Calculated properties

| Compound | Symmetry | Case | Theory | Remark | Result | experimental value |
|---|---|---|---|---|---|---|
| Bi1 Sb1 Se2 Te1 | R3m, rhombohedral | -1.2% isotropic strain within the (0001) plane | PET-OMAD-S+D3(BJ) (machine-learned potential) | without LO-TO splitting | highest optical phonon frequency at Γ 186 cm⁻¹ | unstrained Bi1 Sb1 Se2 Te1 (R3m): highest zone-centre phonon = 186.6 cm⁻¹ (5 K, polarised Raman scattering) |
| Pb1 Se1 Te4 Zn4 | R3m, rhombohedral | - | GGA-PBEsol | - | electron effective mass 0.63 m_e | - |
| ordered ZnSe0.5Te0.5 | P3m1, trigonal | +3% isotropic strain within the (0001) plane | GGA-PBEsol | - | volume 26.1 Å³ per atom | - |
| Fe2 Mn1 Ni3 | P4/mmm, tetragonal | - | PET-OMat-S (machine-learned potential) | - | lowest Γ-point phonon frequency excluding acoustic modes (imaginary reported as negative) 109.7 cm⁻¹ | - |
| Sn3Hf3N8 | Imm2 | - | MACE-MPA-0 (machine-learned potential) | - | E_f -0.71 eV atom⁻¹ | - |
| hexagonal-diamond Ge | P63/mmc, hexagonal | under 4.5 GPa | AM05 | - | lowest Γ-point phonon frequency excluding acoustic modes (imaginary reported as negative) 43.70 cm⁻¹ | - |
| Ge1 O4 Ti1 | F-43m, cubic | - | GGA-PBEsol | - | lowest Γ-point phonon frequency excluding acoustic modes (imaginary reported as negative) -55.28 cm⁻¹; orientationally averaged electronic relative permittivity ε_r,∞ 2.643; directionally averaged long-wavelength refractive index 1.626; optical birefringence (extraordinary minus ordinary) 0.000 | - |
| Hf5NbC6 | C2/m | - | r²SCAN | - | electronic DOS in a window of about ±0.4 eV centered on the Fermi energy 0.164 states/eV per atom | - |